{"formula": "IrN2", "sg": "P21/c", "case": "(001) surface, 4.6 Å film", "xc": "TASK", "calculated bandgap [eV]": 0.0}
{"formula": "Y2MgS3(001) slab", "sg": "I4/mmm, no. 139", "case": "8.2 Å film", "xc": "HSE03", "calculated bandgap [eV]": 0.0}
{"formula": "Sr4S3", "sg": "R-3m", "case": "(10-11) surface, 3.6 Å film", "xc": "MS0", "calculated bandgap [eV]": 0.0}
{"formula": "SnInPd2Sr", "case": "thin (100)-oriented layer, about 9 Å thick (on the ordered crystal's own axes), with Ge for the outermost Sn", "xc": "HSE06", "calculated bandgap [eV]": 0.0}
{"formula": "Mo3V", "case": "thin (010)-oriented layer, about 9 Å thick ({110} on the underlying cubic axes)", "xc": "optB88-vdW", "calculated bandgap [eV]": 0.0}
{"formula": "Na3TeH", "sg": "Pm-3m, no. 221", "xc": "rVV10", "calculated bandgap [eV]": 2.6}
{"formula": "RuTi5", "sg": "P6_3/mmc, no. 194", "xc": "PBEsol", "calculated bandgap [eV]": 0.0}
{"formula": "PbTa2V2O11", "sg": "R-3m", "expt.": "PbTa2V2O11 (Cm): band gap 2.24 eV (powder, UV-vis diffuse reflectance)", "xc": "HSE06", "calculated bandgap [eV]": 4.1}